{"compound": "CdZnGe4O10", "space_group": "Amm2", "method": "PBEsol", "cell volume per atom [Å3/atom]": 11.3}
{"compound": "Li₂MnV₃O₈", "space_group": "R3m", "system": "-1.5% [0001] uniaxial strain", "method": "PET-OMat-S (machine-learned potential)", "cell volume per atom [Å3/atom]": 10.7}
{"compound": "Pd", "space_group": "Fm-3m", "system": "+0.5% uniaxial strain along [111]", "method": "PBE", "cell volume per atom [Å3/atom]": 15.3, "experiment": "unstrained Pd (Fm-3m): volume = 14.75 Å³/atom (diffraction)"}
{"compound": "PtAgCu₂", "space_group": "R3̄m", "system": "-0.8% [0001] uniaxial strain", "method": "PBE", "cell volume per atom [Å3/atom]": 14.4}
{"compound": "SnHf2SiO8", "space_group": "Cmm2", "method": "SevenNet-0+D3(BJ) (machine-learned potential)", "cell volume per atom [Å3/atom]": 11.3}
{"compound": "Al₄Ga₃N₅As₂", "space_group": "R3m", "method": "PBEsol", "cell volume per atom [Å3/atom]": 13.4}
{"compound": "BaPbTi₂O₆", "space_group": "Amm2", "system": "under biaxial strain of -1.5% in the (001) plane", "method": "PBE", "cell volume per atom [Å3/atom]": 12.8}
{"compound": "nordenskiöldine (CaB₂SnO₆)", "system": "external pressure of 3 GPa", "method": "LDA", "cell volume per atom [Å3/atom]": 10.4, "experiment": "CaB2SnO6 (R-3) at ambient pressure: volume = 10.96 Å³/atom (diffraction)"}